crystal  symmetry  system  experimental value  method  remark  result
CaZnSn  C2/m  -  -  PBEsol  -  room-temperature resistivity 42 μΩ-cm
Ge3Ga3Sb3SeS2  P31m  +1% uniaxial strain along [11-20]  -  MACE-MPA-0+D3(BJ) (machine-learned potential)  -  frequency of the lowest Γ-point optical mode (negative values denote imaginary frequencies) 32.52 1/cm
cubic GaNi<sub>2</sub>Ta  Fm-3m, #225  with the lattice vectors of HfNi<sub>2</sub>Ga  -  PBEsol  -  frequency of the lowest Γ-point optical mode (negative values denote imaginary frequencies) 122.6 1/cm
Na2PtI6  R-3  -  -  r2SCAN+D3(BJ)  -  unit-cell parameter a 7.563 Å; unit-cell parameter c 19.02 Å; mass density 5.300 g/cm^3; avg. NN distance r<sub>NN</sub> 2.803 Å; smallest first-neighbour distance of sodium 3.159 Å; longest Na–neighbour distance in the first coordination sphere 3.194 Å
monoclinic TiTeH<sub>2</sub>  Cm, #8  -  -  LDA  -  density of states within about 0.4 eV of the Fermi energy 0.293 states/eV per atom
orthorhombic CoMnLa<sub>2</sub>Si<sub>6</sub>  Amm2, #38  -  -  MACE-MPA-0 (machine-learned potential)  without LO-TO splitting  maximum zone-center phonon frequency (no LO-TO splitting) 336 1/cm
hexagonal platinum monoboride  P6<sub>3</sub>/mmc, #194  -  volume 9.91 Å³/atom (diffraction)  HISS  -  V/N 11 Å³/atom
rhombohedral V<sub>2</sub>CGe  R3m, #160  -  -  r2SCAN+SOC  -  V/N 12 Å³/atom
hexagonal delafossite CuScO<sub>2</sub>  -  -  -  r2SCAN+D3(BJ)-ATM  without LO-TO splitting  maximum zone-center phonon frequency (no LO-TO splitting) 752 1/cm
CdZn4Te5  P3m1  +2% biaxial strain in the (0001) plane, other dimensions held  -  r²SCAN  -  strain energy per atom 7.899 meV/atom; avg. in-plane stress (+ = tension) 2.019 GPa
Fe2C  I4/mcm  -  Fe2C (phase not stated): formation enthalpy 20.6 kJ/mol (298 K)  r2SCAN+rVV10  -  formation energy 0.4 eV per atom
hexagonal IrCaB  P-6m2, #187  -  -  PBEsol  -  elastic stiffness constant C<sub>13</sub> 55.77 GPa; elastic stiffness constant C<sub>33</sub> 155.0 GPa; elastic stiffness constant C<sub>44</sub> 34.18 GPa; Drude plasma energy ħω_p averaged over directions 4.837 eV; in-plane Drude plasma frequency 5.608 eV; direction-averaged ρλ 15.52 10⁻¹⁶ Ω m²
hexagonal CuCaGe  P-6m2, #187  with the lattice vectors of SrCuGe  -  r²SCAN  -  room-temperature resistivity 21 μΩ-cm
Na3WO3F3  R3  +2.4% uniaxial strain along [0001]  -  r2SCAN+D3(BJ)-ATM  -  strain energy per atom 1.340 meV/atom; stress along the uniaxial loading direction (positive for tension) 1.384 GPa
GeSiO4  Cmmm  +1% biaxial strain in the (001) plane  -  PET-MAD-S 1.6 (machine-learned potential)  -  isotropic average of the lattice thermal conductivity tensor at room temperature 44.02 W m⁻¹ K⁻¹; isotropic average of the lattice thermal conductivity tensor at room temperature in the absence of isotopic disorder 45.77 W m⁻¹ K⁻¹
MgIr2Sn2  P-3m1  +1.5% biaxial strain in the (11-20) plane, other dimensions held  -  PBEsol  without LO-TO splitting  maximum zone-center phonon frequency (no LO-TO splitting) 288 1/cm
TiZr2S2Se4  C2/m  +2.25% biaxial strain in the (010) plane  -  GFN1-xTB (tight binding)  doubtful: it relaxed to a cell whose proportions differ from the given one's by over 8%  V/N 22 Å³/atom
trigonal CuNiSb<sub>2</sub>  P-3m1, #164  +1% isotropic strain within the (11-20) plane  unstrained CuNiSb2 (P-3m1): volume 18.26 Å³/atom (diffraction)  r²SCAN  -  V/N 18 Å³/atom
NbIrCuAl  F-43m  -  -  r²SCAN  -  unit-cell parameter a 6.161 Å; mass density 10.67 g/cm^3; avg. NN distance r<sub>NN</sub> 2.668 Å
orthorhombic PtFrH  Cmcm, #63  -  -  HSE06  -  calculated lowest direct bandgap 1.357 eV; polycrystalline shear modulus in the Voigt-Reuss-Hill approximation 7.38 GPa; E<sub>Hill</sub> 19.81 GPa; Poisson's ratio (Hill) 0.343; speed of sound (longitudinal, polycrystalline) 1.927 km s⁻¹; transverse sound velocity v<sub>t</sub> of the polycrystalline aggregate 0.941 km s⁻¹
Sn6S2Se3Te  C2/m  -  -  PBEsol  -  V/N 26 Å³/atom
tetragonal InB<sub>4</sub>P<sub>4</sub>Sb  I-4, #82  -  -  r²SCAN  without LO-TO splitting  maximum zone-center phonon frequency (no LO-TO splitting) 701 1/cm
trigonal SrSbPO<sub>6</sub>  P312, #149  -  -  HISS  -  calculated lowest direct bandgap 6.569 eV
Ni2In  Fd-3m  -  -  BEEF-vdW  -  density of states within about 0.2 eV of the Fermi energy 1.350 states/eV per atom; polycrystalline shear modulus in the Voigt-Reuss-Hill approximation 27.49 GPa; E<sub>Hill</sub> 76.77 GPa; elastic stiffness constant C<sub>11</sub> 156.7 GPa; elastic stiffness constant C<sub>12</sub> 106.6 GPa; elastic stiffness constant C<sub>44</sub> 29.27 GPa
Bi6WO12  R-3  -  -  MS0  -  V/N 15 Å³/atom
BaIn2Te4  I422  -  -  BEEF-vdW  -  V/N 40 Å³/atom
tetragonal ZnAu<sub>3</sub>Y<sub>4</sub>  P4/mmm, #123  -  -  HSE06  -  frequency of the lowest Γ-point optical mode (negative values denote imaginary frequencies) 42.93 1/cm
tetragonal TlLi<sub>2</sub>AsSe<sub>4</sub>  I-42m, #121  -  -  MACE-MPA-0 (machine-learned potential)  -  bulk modulus B<sub>0</sub> 15 GPa
monoclinic GaY<sub>4</sub>Si<sub>3</sub>  Cm, #8  -  -  MACE-MPA-0 (machine-learned potential)  -  polycrystalline shear modulus in the Voigt-Reuss-Hill approximation 56.54 GPa; E<sub>Hill</sub> 135.7 GPa; Poisson's ratio (Hill) 0.200; speed of sound (longitudinal, polycrystalline) 5.634 km s⁻¹; transverse sound velocity v<sub>t</sub> of the polycrystalline aggregate 3.451 km s⁻¹; Debye temperature (elastic) 403.1 K
trigonal ordered Sc<sub>0.25</sub>Ga<sub>0.25</sub>Al<sub>0.5</sub>N  P3m1, #156  pressurized to 6 GPa  -  PBEsol  -  calculated band gap 2.9 eV
monoclinic ordered Hg<sub>0.25</sub>Zn<sub>0.75</sub>Te<sub>0.25</sub>S<sub>0.75</sub>  Cm, #8  -  -  PET-OMAD-S (machine-learned potential)  -  bulk modulus B<sub>0</sub> 63 GPa
monoclinic Pt<sub>2</sub>NbS<sub>3</sub>Se<sub>3</sub>  Cm, #8  -  -  vdW-DF3-opt2  doubtful: it includes the strain energy of another functional's geometry  formation energy -0.6 eV per atom